Computed values

AlYSbAsO8 [I-4m2], in the unit cell of YScSbAsO8 | PBEsol (remark: without LO-TO splitting) | highest zone-center phonon frequency 864 cm⁻¹
Li2ZrI6 [R-3] | PET-OMAD-S+D3(BJ) (machine-learned potential) (remark: without LO-TO splitting) | highest zone-center phonon frequency 283 cm⁻¹
TaGaO4 [F-43m] | r²SCAN (remark: without LO-TO splitting) | highest zone-center phonon frequency 1058 cm⁻¹
Sc3RuCu2 [P4/mmm] | PET-OMat-S (machine-learned potential) (remark: without LO-TO splitting) | highest zone-center phonon frequency 288 cm⁻¹
La4Fe2Zn2BC [I4/mmm] | PBEsol (remark: without LO-TO splitting) | highest zone-center phonon frequency 723 cm⁻¹
BaSnF6 [Fm-3m], +1.6% biaxial strain in the (001) plane, other dimensions held | PBEsol (remark: without LO-TO splitting) | highest zone-center phonon frequency 565 cm⁻¹
Zn3BeS2Se2 [Amm2] | PET-OMat-S (machine-learned potential) (remark: without LO-TO splitting) | highest zone-center phonon frequency 467 cm⁻¹
TeAsCl [P3m1] | BEEF-vdW (remark: without LO-TO splitting) | highest zone-center phonon frequency 235 cm⁻¹
IrHfSb [F-43m], in the unit cell of TiIrSb | LDA (remark: without LO-TO splitting) | highest zone-center phonon frequency 215 cm⁻¹
PtS2 [Fd-3m] | r²SCAN (remark: without LO-TO splitting) | highest zone-center phonon frequency 353 cm⁻¹ [measured: PtS2 (P-3m1): highest zone-centre phonon 343 cm⁻¹ (film, Raman)]
Ga2InB2N5 [R3m], at 1.5 gigapascals | r²SCAN (remark: without LO-TO splitting) | highest zone-center phonon frequency 1251 cm⁻¹
BaLaIr [P3m1] | PBEsol (remark: without LO-TO splitting) | highest zone-center phonon frequency 134 cm⁻¹